DFT results

NbNi3Te4 (space group P-43m) / PBEsol (remark: doubtful) / ΔH_f: -0.16 eV atom⁻¹
Au₂TlKI₄ (space group I222, orthorhombic) / PET-MAD-S 1.6 (machine-learned potential) / average volume per atom: 38.9 Å^3/atom
Ti₂HfB₄ (space group Immm, orthorhombic) / PBEsol / Debye temperature Θ_D from the average sound velocity: 823.4 K
CrAgBaTe₃ (space group P2₁/m, monoclinic), ferromagnetic (010) planes stacked antiferromagnetically / MS1 / theoretical direct band gap: 0.615 eV
PtNb (space group R3̄m, rhombohedral) / PBEsol / softest optical mode frequency at q = 0 (negative if unstable): 106.6 cm^-1
PbSn2ZnSe4 (space group P4mm) / r²SCAN / ΔH_f: -0.44 eV atom⁻¹
V₃Si₅C₈ (space group P3m1, trigonal) / PBEsol / average volume per atom: 10.8 Å^3/atom
HfZr3S8 (space group C2/m), +1.8% shear strain between [010] and [100] / HSE06@PBE / theoretical energy gap: 1.85 eV
Ta₂Si (space group I4/mmm, tetragonal) / HSE06 / average volume per atom: 16.4 Å^3/atom
kyanite (Al₂SiO₅), ε_[010] = -1.5%, uniaxial / PBEsol / harmonic average of the effective mass of holes over crystal directions: 2.236 m0 / energy relative to the unstrained structure: 2.183 meV per atom / uniaxial stress (+ tensile, − compressive): -4.729 GPa
Nb2C3 (space group Cmcm), on the lattice of Nb2B3 / PBEsol+DMFT / theoretical energy gap: 0.00 eV
ordered MnP₀.₂₅Sb₀.₆₂₅As₀.₁₂₅ (space group Cm, monoclinic) / mBEEF / density of states within about 0.4 eV of the Fermi energy: 0.569 states/eV per atom / degree of spin polarisation around E_F: -18.75 % / maximum local spin moment: 2.933 μ_B
CB4Cl6O (space group R3m) / DD-PBE0 / theoretical energy gap: 6.86 eV
LuGe₃ (space group Cmcm, orthorhombic) / PET-MAD-S 1.6 (machine-learned potential) / Voigt–Reuss–Hill shear modulus: 54.88 GPa / polycrystalline Young's modulus (Hill): 133.6 GPa / Poisson's ratio (Voigt–Reuss–Hill average): 0.217 / longitudinal sound velocity v_l (polycrystalline): 4.269 km s⁻¹ / polycrystalline transverse sound velocity: 2.567 km s⁻¹ / Debye temperature Θ_D from the average sound velocity: 313.6 K
NbNa₂Br₄I₂ (space group I4/mmm, tetragonal) / SOGGA / density of states within about 0.2 eV of the Fermi energy: 0.798 states/eV per atom
Ba3FeTa2O9 (space group P-3m1), +3% biaxial strain in the (0001) plane / r²SCAN / lattice constant a: 5.948 Å / lattice constant c: 6.975 Å / crystal density: 7.566 g/cm3 / average nearest-neighbor distance ⟨d_NN⟩: 2.176 Å / maximum distance from Ta to its first-shell neighbors: 2.113 Å / perpendicular strain ε_⊥ along the (0001) normal: -1.984 %
Zn₃BeSe₄ (space group P4̄3m, cubic), ε_[001] = +1.5%, uniaxial / HSE06 / crystal density: 5.005 g/cm3 / average nearest-neighbor distance ⟨d_NN⟩: 2.344 Å / minimum distance from Se to its nearest neighbors: 2.273 Å / maximum distance from Se to its first-shell neighbors: 2.463 Å / mean transverse normal strain: -0.510 %
TlKI₂ (space group R3̄m, rhombohedral) / MS2 / average volume per atom: 44.0 Å^3/atom
I (space group I4/mmm) / r2SCAN+D3(BJ) / density of states within about 0.2 eV of the Fermi energy: 0.479 states/eV per atom / average band velocity magnitude at E_F: 12.86 10⁵ m/s
SnGe₂SSe₂ (space group Imm2, orthorhombic) / SOGGA11 (remark: doubtful: it relaxed to a cell whose proportions differ from the given one's by over 8%) / average volume per atom: 21.6 Å^3/atom
Cr₅RbS₈ (space group C2/m, monoclinic), (001) plane strained biaxially by +0.5% / r²SCAN / average volume per atom: 19.2 Å^3/atom; vs observed: unstrained Cr5RbS8 (C2/m): volume 18.40 Å³/atom (diffraction)
Ag₂CaS₂ (space group P3̄m1, trigonal), at a pressure of 20 GPa / evGW@r2SCAN / onset of the high-absorption region (α ≥ 10/μm): 4.084 eV / 589 nm reflectivity: 21.27 % / refractive index n (λ = 589 nm): 2.712 / optical extinction coefficient at a wavelength of 589 nm: 0.000 / refractive index n (λ = 193 nm): 2.715 / optical extinction coefficient at a wavelength of 193 nm: 1.702
Al₂CaAs₂ (space group P6₃/mmc, hexagonal) / optPBE-vdW / average volume per atom: 23.9 Å^3/atom
ordered Hf₀.₅Zr₀.₅W₂MoC₃ (space group Pm, monoclinic) / PBEsol / average volume per atom: 11.6 Å^3/atom